First-principles data

Experimentally, AlPt (P213) has a band gap of 0 eV (a metal, no gap). Calculations on AlPt (Pmma, #51) with HSE yield a computed energy gap of 0.00 eV.

Calculations on LaIn2BiTe4 (P2/m, #10) (+2.4% biaxial strain in the (001) plane) with r²SCAN (remark: without LO-TO splitting) yield an ω_max(Γ) of 127 cm-1.

Calculations on BiN2F5 (Immm, #71) (+3.6% shear strain between [010] and [100]) with rVV10 (remark: doubtful: the differences between the cells may be largely numerical noise or rounding; without LO-TO splitting) yield an ω_max(Γ) of 2320 cm-1.

Calculations on InB3N3As (R3m, #160) with r²SCAN yield a N(E) within ~0.2 eV of E_F of 0.075 states/eV per atom.

Calculations on La2Cu2Sn (Cmmm, #65) with r²SCAN yield an elastic Debye temperature θ_D of 203.8 K.

Calculations on Cu2HgGeS2Se2 (C2, #5) with TASK yield an electron effective mass of 0.09 m_0.

Calculations on TaNbCuAl3 (R3m, #160) (+2% uniaxial strain along [1-100]) with PET-MAD-S 1.6 (machine-learned potential) (remark: without LO-TO splitting) yield an ω_max(Γ) of 528 cm-1.

Calculations on RbErTe2 (R-3m) (on the lattice of KErTe2) with GGA-PBEsol yield a total magnetic moment per atom of 0.70 μB per atom.

With r²SCAN, we obtain for In5PAsSb3 (R3m, #160) an E_form of -0.26 eV atom⁻¹.

With HSE06+D3, we obtain for H (P63/mmc, #194) (remark: without LO-TO splitting) an ω_max(Γ) of 4382 cm-1.

Calculations on WSSe (P-6m2, #187) with HSE06+D3 yield a cell parameter a of 3.202 Å, a cell length c of 12.85 Å, a theoretical density of 8.582 g/cc, a nearest-neighbor distance averaged over all atoms of 2.453 Å, a minimum first-shell coordination distance d_min of S of 2.404 Å and a longest S–neighbour distance in the first coordination sphere of 2.404 Å.

When LiInS2 (orthorhombic, Pna21) is measured, the band gap is 3.57 eV (direct). Calculations on LiInS2 (R-3m, #166) with HSE yield a computed energy gap of 2.64 eV.